Computed values

Calculations on wurtzite BeSe (P6_3mc, hexagonal) with GFN1-xTB (tight binding) yield an energy relative to zinc blende of 9.82 meV/atom.

With DFT-LDA, we obtain for HgGeAsBi (R3m, rhombohedral) a volume per atom of 29 A^3/atom.

Calculations on TiPdAgGa (F-43m, cubic) with PET-MAD-S 1.6 (machine-learned potential) yield a C11 of 127.5 GPa, a C12 of 133.6 GPa and a C44 of 59.38 GPa.

With DFT (r2SCAN), we obtain for Pb2ZrRuO6 (R3m, rhombohedral) (8 GPa) a volumetric mass density of 9.114 g/cc and a mean nearest-neighbour (NN) spacing of 2.096 Å.

Calculations on AlB5P6 (P-6m2) with PET-OMAD-S (machine-learned potential) (remark: doubtful: it includes the strain energy of another functional's geometry) yield a formation energy from the elements of 0.4 eV atom⁻¹.

With optB88-vdW, we obtain for SnPbSi4Ge6 (Pm, monoclinic) (-4.5% biaxial strain parallel to (010), zero out-of-plane strain) a calculated energy gap of 0.0 eV.

Calculations on BaSrZrGeO6 (F-43m) with rigid-ion Morse (force field) yield a wavenumber of the lowest-lying optical phonon at the Brillouin zone centre (negative if imaginary) of 120.3 1/cm.

Calculations on Al2PAs (P3m1) (+3.6% shear strain between [1-100] and [0001]) with DFT (PBE) (remark: doubtful) yield an average electron effective mass of 0.32 m_0.

Calculations on AlW7 (P2/m, monoclinic) with PET-MAD-S 1.6 (machine-learned potential) yield a Voigt–Reuss–Hill shear modulus of 121.2 GPa, an E_VRH of 308.4 GPa, an isotropic Poisson ratio (VRH) of 0.272, a polycrystalline longitudinal sound velocity of 4.733 km/s, a speed of sound (shear waves, polycrystal) of 2.647 km/s and a θD from the mean sound velocity of 349.9 K.

With optB88-vdW, we obtain for α-Co (P6_3/mmc, hexagonal) a magnetic moment of 1.6 Bohr magnetons per atom. As measured, it has a saturation moment per atom of 1.72 μB (single crystal, Magnetization curves down to 2.4 K).

Calculations on rutile TiO2 (P42/mnm) (-3% biaxial strain in the (001) plane) with PET-MAD-S 1.6 (machine-learned potential) yield a strain energy Es of 22.70 meV/atom and an average in-plane stress (tensile positive) of -12.24 GPa.

Calculations on TaNBr (Cmmm) with PET-OMat-S (machine-learned potential) yield a formation energy from the elements of -0.6 eV atom⁻¹.

With DFT (PBE), we obtain for ordered Na0.8Li0.2F (I4/mmm, tetragonal) (-1% (001) biaxial strain) a lattice constant a of 3.240 Å, a c of 22.94 Å, a volumetric mass density of 2.674 g/cc, a mean nearest-neighbour (NN) spacing of 2.211 Å, a minimum first-shell distance around Li of 2.122 Å and a d_max from Li to its first coordination shell of 2.291 Å.

With MACE-MPA-0 (machine-learned potential), we obtain for ordered NiGe0.25Si0.75 (Pm, monoclinic) (+1.6% (001) biaxial strain) a strain energy Es of 4.340 meV/atom and an average in-plane stress (tensile positive) of 3.387 GPa.

Calculations on ordered Sn0.25Ge0.75Se2 (P-4, tetragonal) with DFT (PBEsol) yield a directionally averaged hole effective mass (harmonic mean) of 0.380 m_0.

Calculations on a free-standing 2D crystal of Sb3GaSe4Te2 (in-plane εxx = εyy = +1.5%) with RPBE+D3 yield a calculated energy gap of 0.4 eV.

With vdW-DF-cx, we obtain for ordered W0.5Mo0.5N (Pmm2, orthorhombic) (uniaxially strained by +0.75% along [100]) an electronic DOS in a window of about ±0.2 eV centered on the Fermi energy of 0.523 states/eV per atom, a mean magnitude of the group velocity on the Fermi surface of 5.487 10⁵ m/s, a strain energy Es of 1.036 meV/atom and a longitudinal stress in uniaxial tension (+) or compression (−) of 4.151 GPa.

Calculations on ZnSnO3 (R32, rhombohedral) with SevenNet-0 (machine-learned potential) yield a B0 of 153 GPa.

Calculations on Ta2MoSi6 (I4/mmm) with SCAN (remark: doubtful: it includes the strain energy of another functional's geometry) yield a formation energy from the elements of -0.4 eV atom⁻¹.

Calculations on InGaPSb (Pmm2, orthorhombic) with DFT (PBE) yield a formation energy from the elements of -0.2 eV atom⁻¹.

With PET-OMAD-S (machine-learned potential), we obtain for CsCl-type ScAl (+1.2% (001) biaxial strain) (remark: without LO-TO splitting) a highest phonon wavenumber at q = 0 (without LO–TO splitting) of 288 1/cm.

With DFT (PBE), we obtain for a free-standing 2D crystal of Bi2Se2Te (in-plane εxx = εyy = +1%) an IP of 6.0 eV.

Calculations on Co3Ni4Cu3 (P3m1, trigonal) (-3% (0001) biaxial strain) with AM05 yield an electronic DOS in a window of about ±0.2 eV centered on the Fermi energy of 0.909 states/eV per atom, a DOS spin polarization near EF of -55.86 % and a maximum local spin moment of 1.610 μB.

With PBE0, we obtain for bixbyite Gd2O3 a maximum local spin moment of 6.882 μB.

Calculations on ZrHf5C6 (C2/m, monoclinic) with DFT (PBEsol) (remark: doubtful: it includes the strain energy of another functional's geometry) yield a formation energy from the elements of -1.0 eV atom⁻¹.

With DFT (PBE), we obtain for LiBiNb2O6 (P4/mmm, tetragonal) (remark: without LO-TO splitting) a highest phonon wavenumber at q = 0 (without LO–TO splitting) of 670 1/cm.

Calculations on MnFePt6 (P4/mmm, tetragonal) with DFT (PBEsol) yield a DOS spin polarization near EF of -6.58 % and a maximum local spin moment of 3.717 μB.

Calculations on Sc5N4P (C2/m) with SCAN yield an electronic DOS in a window of about ±0.2 eV centered on the Fermi energy of 0.100 states/eV per atom.

With PBE+U, we obtain for MgHfO3 (P4mm, tetragonal) a calculated energy gap of 2.1 eV.

Calculations on ordered Zr0.25Ti0.75O2 (Cmmm, orthorhombic) (shear strain of +3% between the [100] and [010] directions) with RPBE (remark: doubtful) yield an average electron effective mass of 1.04 m_0.

With PET-MAD-S 1.6+D3(BJ) (machine-learned potential), we obtain for NaH4N3C3O4 (P-1, triclinic) (uniaxial strain ∥ [001]: +2%, transverse dimensions constant) a strain energy Es of 1.226 meV/atom and a longitudinal stress in uniaxial tension (+) or compression (−) of 1.931 GPa.

With DFT-LDA, we obtain for θ-CuGa2 (P4/mmm, tetragonal) (+1.5% (001) biaxial strain) a lattice constant a of 2.832 Å, a c of 5.600 Å, a volumetric mass density of 7.507 g/cc, a mean nearest-neighbour (NN) spacing of 2.491 Å, a minimum first-shell distance around Ga of 2.466 Å and a d_max from Ga to its first coordination shell of 2.832 Å. In the lab, unstrained CuGa2 (θ, tetragonal, P4/mmm) shows a = 2.83, c = 5.839 Å.